First-principles data

Crystal	Symmetry	Case	Functional	Remark	Result	expt.
TiZnAl	P63/mmc	-	DFT-PBEsol	-	atomic volume 15.1 Å3/atom	-
AlGaN2	P3m1, no. 156	-	AM05	-	theoretical minimum vertical band gap 2.811 eV	-
ZrNbO4	Pmmm, no. 47	-	DFT-r2SCAN	-	formation enthalpy -3.22 eV/atom	-
C6H4S4	P2_1/c, no. 14	-	rVV10	-	atomic volume 13.6 Å3/atom	volume 13.96 Å³/atom (150 K, diffraction)
K2MnGeF6	R-3, no. 148	ε_biax = +2% in the (0001) plane	DFT-PBEsol	-	atomic volume 15.6 Å3/atom	-
C3H5N9	P-1, no. 2	ε_biax = +2% in the (001) plane, all other strains zero	PET-OMat-S+D3(BJ) (machine-learned potential)	-	strain-induced change in total energy 1.494 meV atom⁻¹; average of the two in-plane principal stresses (tension taken as positive) 1.017 GPa	-
TaMn2S6	C2/m, no. 12	nonmagnetic calculation	vdW-DF-cx	doubtful: it includes the strain energy of another functional's geometry	total energy relative to the ferromagnetically initialized calculation 335.9 meV per Mn atom	-
tetragonal perovskite SrRuO3	I4/mcm, no. 140	P = 4.5 GPa	LDA+SOC	-	total magnetic moment per atom 0.23 Bohr magnetons per atom	SrRuO3 (orthorhombic perovskite, Pnma) at ambient pressure: saturation moment per atom 0.28 μB
SiSb4Se7	P-3m1, no. 164	-	r2SCAN+rVV10	-	ρ 5.685 g/cm^3; average distance from each atom to its closest neighbor 2.794 Å; unit cell dimension a 3.998 Å; c-axis length 22.54 Å; average Se-site bond length (first coordination sphere) 2.863 Å	-
Hf2TiIrO8	C2/m, no. 12	ε_biax = -1.5% in the (001) plane	DFT-r2SCAN	-	atomic volume 11.5 Å3/atom	-
Ag2Zn2AlGaS6	P1, no. 1	-	DFT-PBEsol	-	transverse wave speed cT in a polycrystalline solid 2.447 km/s; elastic Debye temperature θD 300.1 K	-
FePb2C6P6	P-3, no. 147	-	DFT-HSE06	-	theoretical minimum vertical band gap 1.871 eV	-
Cd3N2	R-3c, no. 167	-	PET-OMat-S (machine-learned potential)	-	GH 32.23 GPa; Hill Young's modulus EH 86.60 GPa; elastic constant C11 141.8 GPa; elastic constant C12 65.24 GPa; elastic constant C13 70.45 GPa; elastic constant C33 134.3 GPa	-
HfZrGa2	C2, no. 5	ε_biax = -4.5% in the (100) plane	DFT-PBEsol	-	near-Fermi-level density of states (DOS, window half-width ≈ 0.4 eV) 0.625 states/eV per atom; strain-induced change in total energy 68.21 meV atom⁻¹; average of the two in-plane principal stresses (tension taken as positive) -13.30 GPa	-
NbMo3CN3	P3m1	-	DFT-HSE06	doubtful: it includes the strain energy of another functional's geometry	formation enthalpy -0.48 eV/atom	-
MgLa2Zn3	P4/mmm, no. 123	shear strain of +4.5% between the [110] and [001] directions	SCAN+rVV10	-	near-Fermi-level density of states (DOS, window half-width ≈ 0.2 eV) 0.754 states/eV per atom	-